First-principles data

Compound	Space group	System	observed	Method	Remark	Calculated energy gap [eV]
SrSbBr	Fmmm, orthorhombic	-	-	PBE	-	0.00
TiPt3SSe7	Pm	at 2 GPa	-	PBE+D3(BJ)	-	0.00
FeGeSi	Ima2	+5.4% shear strain between [001] and [100]	-	PBEsol	-	0.00
KHP2O6	R32, rhombohedral	-	-	rSCAN	-	0.80
RuWO5	Amm2, orthorhombic	-	-	r2SCAN+rVV10	-	0.00
Be5CoO6	Cm, monoclinic	-	-	LDA	not the ground state	0.00
sodium antimonide (Na3Sb)	Pmm2, orthorhombic	P = 1 GPa	Na3Sb (hexagonal, Na3As type, P63/mmc): band gap = 1.1 eV (n-type)	LDA	-	0.00
Zn2STe	P3m1, trigonal	-	ZnS0.5Te0.5 (alloy): band gap = 2.36 eV	LDA	-	0.40
Zn4Se3O	P-43m, cubic	-	-	PBE	-	0.27
AgAlO2	P63/mmc	-	AgAlO2 (Pna21): band gap = 2.8 eV (powder)	HSE06	-	2.77
Ni4Bi3Sb	P-3m1, trigonal	ordering with P-3m1 symmetry, 50% of pairs unlike	-	r2SCAN	-	0.00
cubic gallium nitride	-	-	band gap = 3.23 eV (zincblende, 298 K)	PBE	-	1.78